- cubic O6 Pd1 Sr2 W1 (Fm-3m): PET-OMat-S (machine-learned potential) bulk modulus 127 GPa
- hexagonal Pd1 Pt1 Si1 (P-62m): r2SCAN+rVV10 (remark: doubtful: it includes the strain energy of another functional's geometry) energy of formation -0.74 eV/atom
- trigonal Se6 Sn2 V1 (P-3m1): rev-vdW-DF2 volume 24.1 Å³/atom
- 2H-carborundum (P63mc), (0001)-plane biaxial strain: -0.5%: GW (G0W0 from LDA) theoretical smallest direct gap 5.037 eV; vs experimental value: unstrained SiC (3C, F-43m): smallest direct gap 6.0 eV (298 K)
- schafarzikite-type CoSb2O4: r²SCAN theoretical gap between filled and empty bands at the mesh's k-points, which can be wider than the band gap (0 if under 0.1 eV) 0.15 eV
- GaBP2 (P-4m2): PET-MAD-S 1.6 (machine-learned potential) elastic constant C44 103.8 GPa
- orthorhombic Nb2 Ni1 S5 (Cmcm), (010) in-plane biaxial strain of -2.25%, no out-of-plane cell relaxation: LDA theoretical band gap 0.00 eV
- alpha-cuprous tetrachloroaluminate: PBEsol (remark: without LO-TO splitting) top optical phonon 500 cm-1
- wurtzite CdS (P63mc): PBE (remark: without LO-TO splitting) top optical phonon 280 cm-1; vs experimental value: CdS (F-43m): highest zone-centre phonon 246 cm⁻¹ (film, 4.1 nm, 100 K, in situ resonant Raman)
- tetragonal Bi1 Lu5 Ni2 (I4/mcm): PBE volume 23.5 Å³/atom
- Se1 Te1 V1, nanosheet: PBE density of states within about 0.2 eV of the Fermi level 0.301 states/eV per atom, spin polarisation near the Fermi level -18.57 %, largest spin moment on one atom 0.866 μB
- hexagonal N2 Ta1 V1 (P-6), shear strain of +1.8% between the [1-100] and [11-20] directions: PBEsol mean distance to the nearest neighbour 1.970 Å, shortest distance from V to its first shell of neighbours 1.896 Å, longest distance from V to its first shell of neighbours 2.092 Å
- rhombohedral Al3 Lu1 O6 (R3): PBEsol mean electron mass 0.39 m_e
- tetragonal O8 Rb3 Ta1 (I-42m), +2.4% [100] uniaxial strain: PET-MAD-S 1.6 (machine-learned potential) energy relative to the unstrained cell 2.076 meV/atom, uniaxial stress, positive in tension 1.632 GPa
- rhombohedral Al1 In1 O6 Sc2 (R3): r²SCAN volume 11.1 Å³/atom
- c-boron monophosphide, (001)-plane biaxial strain: +2.25%: r2SCAN+D3(BJ)-ATM lowest optical phonon at the zone centre (negative if imaginary) 794.2 cm⁻¹, mean electronic relative permittivity 8.780; vs experimental value: unstrained BP (zinc-blende, F-43m): electronic permittivity 8.2
- monoclinic Ga1 O3 Sc1 (C2/m), lattice fixed to that of LuGaO3: r²SCAN mean electron mass 0.43 m_e
- orthorhombic BaNiF4 (barium nickel tetrafluoride) (Cmc21): vdW-DF largest spin moment on one atom 1.706 μB; vs experimental value: ordered moment 1.96 μB (orthorhombic, for Ni, 4.2 K)
- CdMgW2O8 (P2): LDA mean electron mass 2.43 m_e
- trigonal Hf1 O6 Sn2 (P-3m1): r²SCAN (remark: doubtful: it includes the strain energy of another functional's geometry) energy of formation -2.36 eV/atom
- orthorhombic O6 Pb1 Sr1 Ti2 (Pmm2): PBE (remark: without LO-TO splitting) top optical phonon 749 cm-1
- orthorhombic Pt1 Ru3 (Pmm2): r²SCAN energy of formation 0.05 eV/atom
- trigonal Al2 Ga1 N3 (P3m1), lattice fixed to that of ScAl2N3: PBEsol0 theoretical band gap 4.29 eV; vs experimental value: Al2 Ga1 N3 (alloy, P63mc): band gap 4.87 eV (film, optical transmittance and reflectance)
- Nb2CAs MAX phase (P63/mmc), (0001)-plane biaxial strain: -1.5%: r²SCAN density of states within about 0.2 eV of the Fermi level 0.358 states/eV per atom, energy relative to the unstrained cell 7.276 meV/atom, mean in-plane stress, positive in tension -4.986 GPa
- cubic Co4 Ti1 W1 (F-43m): PW91 density of states within about 0.2 eV of the Fermi level 1.596 states/eV per atom, spin polarisation near the Fermi level -15.64 %, largest spin moment on one atom 0.408 μB
- 2H-tungsten(IV) telluride: GW (G0W0 from PBE) theoretical band gap 1.10 eV; vs experimental value: WTe2 (1T', 6-layer polytype): band gap 0.06 eV (quantum spin Hall monolayer on bilayer graphene/6H-SiC, scanning tunneling spectroscopy)
- hexagonal Mo1 Se1 Te1 (P63mc), (0001)-plane biaxial strain: -0.5%: PBE+D3(BJ) (remark: without LO-TO splitting) top optical phonon 322 cm-1
- TiO2 (P3121): PBE volume 20.0 Å³/atom; vs experimental value: TiO2 (P42/mnm): volume 10.40 Å³/atom (diffraction)
- Co2PtSi6 (P-3m1): WC (remark: doubtful: it includes the strain energy of another functional's geometry) energy of formation -0.53 eV/atom
- HfZrTi2N4 (Pmmm), -1.2% biaxial strain in the (100) plane: PBEsol volume 10.4 Å³/atom
- ZrSe2 (zirconium(IV) selenide), nanosheet: PBE electron affinity 5.10 eV
- antifluorite dirubidium selenide, (110)-plane biaxial strain: +2.4%: PBE static permittivity 6.8